Simulation summary

compound, space group, system, method, remark, maximum spin magnetic moment on a single atom [μB], measured
PuBr3, "Cmcm, no. 63", -, r²SCAN+D3(BJ), -, 4.799, -
In2S2Se, -, "Sb_Se in a sheet, 11.1% Sb-doped", PBEsol, -, 0.260, -
CoTl2GeO6, "R3, no. 146", "Pb_Tl (site 2 of 2), 1/8 substitution", r2SCAN, -, 2.708, -
ScCrS3, "R-3, no. 148", -, PBEsol, -, 2.676, -
Ac2CoCuO6, "C2/m, no. 12", "v_Cu⁰, 40 atoms per supercell", HSE06, -, 2.083, -
TbC3O6H3, "R3m, no. 160", -, HSE06, -, 5.940, "ordered moment = 8.86 μB (for Tb, 1.5 K, neutron powder diffraction in a 3 T field)"
TlNiGaF6, P312, "(11-20) surface, 10.4 Å film", r²SCAN+rVV10, -, 1.760, -
Y6MoO12, "R-3, no. 148", "P_O (next to 4 Y), 1/36 substitution", r2SCAN, doubtful, 0.582, -